When α-GeTe in R3m (at 0.5 GPa) is calculated with TPSS, the volume is 26.3 Å³ per atom. In experiments on GeTe (Fm-3m) at ambient pressure, the volume is 27.27 Å³/atom (diffraction).